Computed values

[EAM (force field)] CoCu5 [P4/mmm, #123] (remark: without LO-TO splitting): highest optical phonon frequency at Γ = 287 cm⁻¹
[HSE06] InAl2As3 [P3m1, #156]: calculated band gap = 1.70 eV
[WC] Zr3ScN [Pm-3m, #221], at a pressure of 1.5 GPa: DOS near EF (about ±0.2 eV) = 0.907 states/eV per atom
[GGA-PBEsol] Zn3GaPAs2 [P-6m2]: DOS near EF (about ±0.2 eV) = 0.529 states/eV per atom
[PBE+D3(BJ)] TiSSe [P-3m1]: bulk modulus B0 = 45 GPa
[GGA-PBE] Li3SbNi2O6 [C2/c], -0.75% biaxial strain in the (100) plane: magnetic moment = 0.33 Bohr magnetons per atom
[r²SCAN] Na2MoO4 [Fd-3m], +1% uniaxial strain along [001]: average volume per atom = 13.4 Å^3/atom; vs experimental value: unstrained Na2MoO4 (Fd-3m): volume 13.50 Å³/atom (298 K, diffraction)
[HSE06] TiO2 [P42/nmc, #137], cell parameters taken from HfO2: calculated band gap = 3.17 eV; vs experimental value: unstrained TiO2 (anatase, I41/amd): band gap 3.2 eV
[PET-OMat-S (machine-learned potential)] GaInN2 [P4/mmm, #123]: bulk modulus B0 = 172 GPa
[rVV10] MgSn3O4 [P4mm, #99]: conduction-band effective mass = 0.50 m_e
[GGA-PBE] SnSi2O6 [C2, #5], at a pressure of 3 GPa: a-axis length = 9.074 Å, lattice parameter b = 4.785 Å, cell parameter along the c axis = 5.651 Å, mass density = 3.667 g/cm3, avg. NN distance rNN = 1.665 Å, minimum first-shell distance around Si = 1.623 Å
[GGA-PBEsol] cubic Cu3N, -3.6% [001] uniaxial strain, lateral dimensions fixed: calculated band gap = 0.00 eV; vs experimental value: unstrained Cu3N (anti-ReO3, Pm-3m): optical gap 1.92 eV (UV-vis absorption)
[r²SCAN] Ga3Al2Sb5 [R3m], +3% uniaxial strain along [1-100]: calculated direct band gap = 0.394 eV; vs experimental value: Al0.4Ga0.6Sb (alloy, F-43m): band gap 1.16 eV (300 K, cast ingot, p-type 8.6e17 to 2.8e18 cm-3, optical)
[GGA-PBE] α-MgSO4, [010], [100] shear strain component = +1.8% (remark: doubtful): mh* (harmonic average over directions) = 2.268 m_e
[rVV10] PdSe2 [Pa-3, #205]: DOS near EF (about ±0.4 eV) = 0.580 states/eV per atom
[PBE+U] LiMnRhO4 [Imma, #74]: largest single-site spin moment (m_max) = 3.350 μB